Calculated properties

DFT-HSE06 run on MgCdZn3Te5, slab model of the (010) surface, roughly 9 angstroms thick, using the ordered phase's crystallographic axes finished: calculated direct band gap = 2.779 eV
DFT (LDA) run on Cs3ClBr2 (P-3m1, #164) finished: calculated direct band gap = 4.003 eV
HSE12s run on SnS2 (R-3m, #166), freestanding sheet, 3-layer finished: calculated direct band gap = 2.676 eV; vs measured: bulk SnS2 (CdI2 type, P-3m1): smallest direct gap 2.88 eV (single crystal, forbidden direct transitions, optical absorption)
DFT-HSE06 run on GaAlTe3(010) surface (Cc, #9), 12.6 Å thick film finished: calculated direct band gap = 1.711 eV
DFT-HSE06 run on KO (Cmce) finished: calculated direct band gap = 4.080 eV
HISS+SOC run on Li2BaGeO4(100) surface (I-42m, #121), 10.8 Å thick film finished: calculated direct band gap = 5.308 eV
DFT-HSE06 run on Cd3Hg2Se5(11-20) surface (R3m, #160), 8.6 Å thick film finished: calculated direct band gap = 1.743 eV
DFT-HSE06 run on SrAs (Immm), (100) surface, 11.4 Å film finished: calculated direct band gap = 0.835 eV
rVV10 run on HfSnPtS6 (P312, #149), freestanding sheet, 4-layer finished: calculated direct band gap = 1.222 eV
PBEsol+D3 run on Ba5Bi2O2(010) surface (C2/m, #12), 11.1 Å thick film finished: calculated direct band gap = 0.466 eV
HSEsol run on CdSnSb2, slab model of the (110) surface, approximately 14 Å thick finished: calculated direct band gap = 0.934 eV
DFT-HSE06 run on Mg2HgZnS4 (I-42m), (100) surface, 5.7 Å film finished: calculated direct band gap = 3.026 eV
GLLB-SC run on wurtzite GaP (P63mc), (11-20) surface, 5.7 Å film finished: calculated direct band gap = 2.622 eV; vs measured: GaP (P63mc): band gap 2.19 eV (nanostructure, film, 10 K, photoluminescence excitation)
DFT-HSE06 run on InGa4N2As3 (R3m), (11-20) surface, 5.6 Å film (remark: doubtful: the cell's symmetry or starting geometry may have kept it from a lower structure) finished: calculated direct band gap = 1.306 eV
DFT-HSE06 run on AlBN2(010) surface (Pc, #7), 16.9 Å thick film finished: calculated direct band gap = 4.571 eV
HISS run on K2LiGaAs2(110) surface (Cmce, #64), 14.4 Å thick film finished: calculated direct band gap = 1.801 eV
HSEsol run on PbCdOCl2 (P21/c) finished: calculated direct band gap = 4.349 eV
SOGGA run on BeAg2SnTe4(100) surface (I-42m, #121), 15.1 Å thick film finished: calculated direct band gap = 0.280 eV
r2SCAN+rVV10 run on CaSn2S5 (Pmmn, #59), freestanding sheet, 1-layer-thick film finished: calculated direct band gap = 1.742 eV
HISS run on BaPdO3 (C2/m), (010) surface, 5.6 Å film finished: calculated direct band gap = 4.158 eV
DFT-HSE06 run on Fr2TlAlF6(110) surface (Fm-3m, #225), 9.6 Å thick film finished: calculated direct band gap = 5.450 eV
r2SCAN+D3(BJ) run on Li2SeI6 (R-3, #148), freestanding sheet, 3-layer finished: calculated direct band gap = 1.853 eV
DFT-HSE06 run on Ag2ZnSiO4(100) surface (I-4, #82), 12.4 Å thick film finished: calculated direct band gap = 2.185 eV
evGW0@r2SCAN run on HRhS2 (Pmn21), sheet, 1 layer finished: calculated direct band gap = 1.791 eV